Calculated properties

[r²SCAN] tetragonal Al4 As2 N1 P1 (P-42m): theoretical energy gap = 0.25 eV
[PBEsol] KO4I (I41/a): theoretical lowest direct band-gap energy E_dir = 2.331 eV
[PBE] monoclinic Ge1 Si2 (C2/c): average volume per atom = 21.5 Å^3/atom
[HSE06@PBE] rhombohedral Cd1 O6 Rb2 Se2 (R-3m): theoretical lowest direct band-gap energy E_dir = 5.767 eV; vs experiment: band gap 4.75 eV (powder, UV-vis diffuse reflectance)
[r²SCAN] In3GaN4 (Pm), +2% biaxial strain in the (001) plane: average volume per atom = 14.9 Å^3/atom
[HSE06@PBE] orthorhombic Al2 Cl1 N1 (Pmn2_1): theoretical energy gap = 1.48 eV
[PBE+D3(BJ)] monoclinic Bi1 Cl4 Cu1 (C2/m) (remark: doubtful): mh* (harmonic average over directions) = 2.310 m_e
[r²SCAN] TaNbSe5 (Amm2) (remark: doubtful: it includes the strain energy of another functional's geometry): formation energy = -0.47 eV per atom